- B2 NiAl [Pm-3m]: DFT (r2SCAN) density 6.06 g/cm³, energy above competing phases -57 meV/atom, cohesive energy 4.80 eV/atom, states at Fermi level 0.39 per eV per atom [experiment: density = 5.86 g/cm³]
- CsCoO2 [F-43m]: r2SCAN+U largest atomic moment 2.92 μB, magnetisation 0.15 T, lead of parallel spins over the best other order -277 meV per magnetic atom [experiment: CsCoO2 (Cmce): ordered moment = 2.628 μB (for Co, 300 K, neutron powder diffraction)]
- orthorhombic ZnVO3 [Cmcm]: DFT (PBEsol) volume 13.8 Å³ per atom
- orthorhombic Lu2Mg5S8 [Immm]: DFT (r2SCAN) volume 19.6 Å³ per atom
- Ca2Mn5In3 [I4/mmm]: DFT (r2SCAN) (remark: the magnetic order is undecided) net magnetic moment 1.19 μB per atom
- tetragonal HfMn3Rh4 [P4/mmm]: DFT (r2SCAN) net magnetic moment 1.70 μB per atom
- rhombohedral MnTeBr6 [R3], anion: Br: r2SCAN+U+rVV10 energy of hydrolysis to HBr 0.47 eV per H₂O
- rhombohedral Cs3Bi7 [R3]: DFT (PBE) net magnetic moment 0.00 μB per atom